{"formula": "YSc4InN6", "sg": "Pm, No. 6", "xc": "DFT-HSE06", "computed band gap [eV]": 1.57}
{"formula": "Ga3AlN3As", "sg": "Pm, No. 6", "xc": "DFT (LDA)", "density of states within about 0.4 eV of the Fermi level [states/eV per atom]": 0.059}
{"formula": "TaVPt2Al2", "sg": "P-4m2, No. 115", "xc": "DFT-HSE06", "computed band gap [eV]": 0.72}
{"formula": "ScInN2", "sg": "P3m1", "case": "at 8 GPa", "xc": "DFT-r2SCAN", "volume [Å³ per atom]": 14.2}
{"formula": "Hf2Zr4Ga3N3", "sg": "P1, No. 1", "xc": "PET-OMAD-S (machine-learned potential)", "bulk modulus [GPa]": 141}
{"formula": "CuAuCdGeS3Te", "sg": "P1, No. 1", "xc": "PET-OMat-S (machine-learned potential)", "volume [Å³ per atom]": 23.8}
{"formula": "MgYAlSn2", "sg": "P3m1, No. 156", "case": "constrained to the MgYAlGe2 lattice", "xc": "DFT-r2SCAN", "lowest optical phonon at the zone centre (negative if imaginary) [cm⁻¹]": 103.9}
{"formula": "yavapaiite-type BaGeP2O8", "xc": "DFT-r2SCAN", "computed band gap [eV]": 5.32}
{"formula": "BaPdO3", "sg": "P6322", "xc": "DFT-HSE06", "remark": "doubtful: it includes the strain energy of another functional's geometry", "formation energy [eV per atom]": -1.43}
{"formula": "Hf2TaVS4Se4", "sg": "C2/m", "xc": "optB86b-vdW", "remark": "doubtful: it includes the strain energy of another functional's geometry", "energy of mixing from HfTaS2Se2 and HfVS2Se2 in the P2/m structure [meV/atom]": -7.450}
{"formula": "HfRhCuSi2", "sg": "I-4m2, No. 119", "xc": "DFT-PBEsol", "computed band gap [eV]": 0.00}
{"formula": "Al2NP", "sg": "P-4m2, No. 115", "xc": "PET-OMAD-S (machine-learned potential)", "volume [Å³ per atom]": 14.8}
{"formula": "CsAlSe3", "sg": "Cc", "xc": "LAK", "computed band gap [eV]": 2.37}
{"formula": "TaPtGa", "sg": "F-43m, No. 216", "xc": "SCAN", "remark": "doubtful", "hole mass (harmonic mean over directions) [m_e]": 0.482}
{"formula": "2H-tin(IV) sulfide", "sg": "P-3m1, No. 164", "case": "biaxially strained by +0.8% in the (10-10) plane", "xc": "HSE06+D3", "remark": "without LO-TO splitting", "highest zone-center phonon frequency [cm⁻¹]": 352, "experiment": "unstrained SnS2 (P-3m1): highest zone-centre phonon = 339 cm⁻¹ (single crystal, room-temperature far-infrared reflectivity)"}
{"formula": "FrLuS2", "sg": "P63/mmc", "case": "on the lattice of FrLuSe2", "xc": "DFT-PBEsol", "lowest optical phonon at the zone centre (negative if imaginary) [cm⁻¹]": 26.28, "mean electronic relative permittivity": 5.307, "long-wavelength refractive index (mean over directions)": 2.304, "birefringence (extraordinary less ordinary index)": -0.083}
{"formula": "TaMoN2", "sg": "Pmm2", "xc": "DFT-PBEsol", "bulk modulus [GPa]": 366}
{"formula": "B3As2Sb", "sg": "I-4m2", "case": "+6.75% shear strain between [001] and [110]", "xc": "DFT-HSE06", "computed smallest direct gap [eV]": 1.364}
{"formula": "CsTlCu2Br2Cl2", "sg": "C2, No. 5", "xc": "r²SCAN+SOC", "volume [Å³ per atom]": 32.9}
{"formula": "Au2CuAl", "sg": "Cmmm, No. 65", "xc": "DFT (LDA)", "remark": "doubtful: it includes the strain energy of another functional's geometry", "formation energy [eV per atom]": -0.28}
{"formula": "Ag2ZnO2", "sg": "Ibam, No. 72", "xc": "DFT-r2SCAN", "volume [Å³ per atom]": 17.6}
{"formula": "lithium iodate (LiIO3)", "sg": "Pmn21, No. 31", "xc": "DFT-PBEsol", "lowest optical phonon at the zone centre (negative if imaginary) [cm⁻¹]": 71.15, "mean electronic relative permittivity": 3.771, "onset of strong absorption (10 per μm) [eV]": 3.474, "reflectance at 589 nm [%]": 14.44, "refractive index at 589 nm": 2.226, "extinction coefficient at 589 nm": 0.000, "experiment": "LiIO3 (P63): electronic permittivity = 3.06 (along c, measured optical dielectric tensor); LiIO3 (hexagonal, P63): refractive index = 1.883 (at 633 nm)"}
{"formula": "SrMn2Bi2", "sg": "P-3m1, No. 164", "case": "constrained to the CaMn2Bi2 lattice", "xc": "DFT-HSE06", "computed band gap [eV]": 0.00}
{"formula": "W2Ir3Zn", "sg": "P4/mmm", "xc": "DFT-PBEsol", "formation energy [eV per atom]": -0.30}